MgHgZn$_{2}$S$_{4}$ [I$\bar{4}$] | HSE | average volume per atom: 22.0 Å^3/atom
NiV$_{2}$O$_{4}$(SO$_{3}$)$_{2}$ [P$\bar{1}$] | r2SCAN+U | average volume per atom: 11.7 Å^3/atom
CaZn$_{2}$BeO$_{4}$ [I$\bar{4}$2m] | r²SCAN | average volume per atom: 10.7 Å^3/atom
RbBiZnTe$_{3}$ [Cmcm] | HSE | average volume per atom: 36.1 Å^3/atom
NaBaSn$_{2}$ [Pnma] | r2SCAN+rVV10 | average volume per atom: 34.2 Å^3/atom
MgIr$_{2}$Si$_{2}$ [I4/mmm] | r²SCAN | average volume per atom: 15.7 Å^3/atom
digallium pentatelluride [I4/m] | HSEsol | average volume per atom: 30.7 Å^3/atom
BaSrY$_{4}$O$_{8}$ [Pmc2$_{1}$] | r²SCAN | average volume per atom: 15.1 Å^3/atom
Ti$_{2}$PdC [P6$_{3}$/mmc] | r²SCAN | average volume per atom: 13.1 Å^3/atom
Li$_{8}$CaZn$_{4}$ [I4/mmm] | r²SCAN | average volume per atom: 17.9 Å^3/atom
Ni$_{5}$Zn$_{2}$Ge [I4/mmm] | r²SCAN | average volume per atom: 11.3 Å^3/atom
Nb$_{5}$W [Cmmm] | r²SCAN | average volume per atom: 17.6 Å^3/atom
Mg$_{6}$SeS$_{5}$ [C2/m] | HSE | average volume per atom: 18.0 Å^3/atom
BaCu [P6$_{3}$/mmc] | r2SCAN+rVV10 | average volume per atom: 34.8 Å^3/atom
Sc$_{2}$CO [R$\bar{3}$m] | r2SCAN+rVV10 | average volume per atom: 11.9 Å^3/atom
Sm$_{3}$AuO$_{6}$ [P$\bar{1}$] | r²SCAN | average volume per atom: 14.5 Å^3/atom; vs measured: volume = 14.46 Å³/atom (diffraction)